barium zirconium ruthenium oxide Ba3ZrRu2O9 in P-3m1 | r²SCAN | formation energy from the elements -2.57 eV per atom
InOF in Fddd, +6.75% shear strain between [100] and [010] | r²SCAN+rVV10 | elastic strain energy 13.55 meV atom⁻¹ | tangential stress 5.156 GPa
tantalum niobium carbide TaNbC2 in Pm | PET-OMAD-S (machine-learned potential) | bulk modulus K 266 GPa
zinc-blende GaP, -2% biaxial strain in the (001) plane | PET-OMat-S (machine-learned potential) | volume 20.4 Å^3/atom; vs measured: unstrained GaP (F-43m): volume = 20.24 Å³/atom (diffraction)
Cd4S3Te in Amm2, +1% biaxial strain in the (010) plane | GGA-PBE | elastic strain energy 1.068 meV atom⁻¹ | average in-plane stress (tensile positive) 0.748 GPa
CSi3 in R3m, -1.2% biaxial strain in the (0001) plane | MEAM (force field) | elastic strain energy 3.398 meV atom⁻¹ | average in-plane stress (tensile positive) -3.020 GPa
cesium rubidium tin iodide CsRbSnI6 in F-43m | HSE | theoretical lowest direct bandgap 0.700 eV
lanthanum indium germanide La3In4Ge in I4/mcm, +1.5% biaxial strain in the (110) plane | CHGNet 0.3.0 (machine-learned potential) | elastic strain energy 1.665 meV atom⁻¹ | average in-plane stress (tensile positive) 0.615 GPa
MnCoPt3Pd3 in P-4m2 | GGA-PBE | a 3.897 Å | length of lattice vector c 7.817 Å | calculated density 14.25 g/cc | mean distance to the closest neighbouring atom 2.743 Å | distance from manganese to the closest atom in its first coordination shell 2.756 Å | longest Mn–neighbour distance in the first coordination sphere 2.782 Å
PtPd2 in I4/mmm, -1% uniaxial strain along [100] | SevenNet-0 (machine-learned potential) | elastic strain energy 0.793 meV atom⁻¹ | uniaxial stress (tension positive) -1.670 GPa
lead hafnium titanium sulfide Pb2HfTiS6 in Pmm2, at 6 GPa | GGA-PBE | longest Ti–neighbour distance in the first coordination sphere 2.441 Å | volume change -13.63 %
Ag2PdBr4 in P4/mmm, on the lattice of K2PdBr4 | GGA-PBE | electron effective mass 0.33 m_0
nickel silicide Ni3Si in Pm-3m | PW91 | ν_VRH 0.291 | polycrystalline P-wave velocity 7.007 km s⁻¹ | transverse elastic wave velocity in the polycrystal 3.806 km s⁻¹ | elastic Debye temperature θD 572.3 K
tantalum niobium molybdenum phosphide TaNbMo2P4 in P3m1, +1.8% shear strain between [1-100] and [0001] | GGA-PBEsol | theoretical electronic band gap 0.00 eV
tin zinc oxide SnZn3O4 in P3m1 | GGA-PBEsol (remark: doubtful: it includes the strain energy of another functional's geometry) | formation energy from the elements -1.28 eV per atom
Si5C3Ge2 in I-4m2 | GGA-PBE | minimum optical phonon frequency ω_min at the Γ point (imaginary modes negative) 81.70 1/cm